Calculated properties

α-MgH$_{2}$ by HSE => ΔH$_{f}$ -0.22 eV per atom [lab value: formation enthalpy -75.3 kJ/mol (rutile)]
rhombohedral LuCl$_{3}$ [R$\bar{3}$c] by r²SCAN => ΔH$_{f}$ -2.53 eV per atom [lab value: LuCl3 (C2/m): formation enthalpy -2.542 eV/atom (298 K, evaluated from experimental literature data)]
monoclinic Co$_{2}$Al$_{4}$O$_{9}$ [C2/m] by r²SCAN => ΔH$_{f}$ -2.58 eV per atom
CdZn2As2 [P42/nmc] by r2SCAN+rVV10 => ΔH$_{f}$ -0.18 eV per atom
monoclinic TiVO$_{3}$ [C2/m] by r2SCAN+U => ΔH$_{f}$ -2.86 eV per atom
tetragonal Be$_{2}$InGa$_{3}$Sn$_{2}$As$_{8}$ [P$\bar{4}$] by r²SCAN => ΔH$_{f}$ -0.34 eV per atom
tetragonal NiTaO$_{4}$ [I4$_{1}$md] by r2SCAN+U => ΔH$_{f}$ -2.21 eV per atom
orthorhombic CsBiSb [Fmmm] by r2SCAN+rVV10 => ΔH$_{f}$ -0.30 eV per atom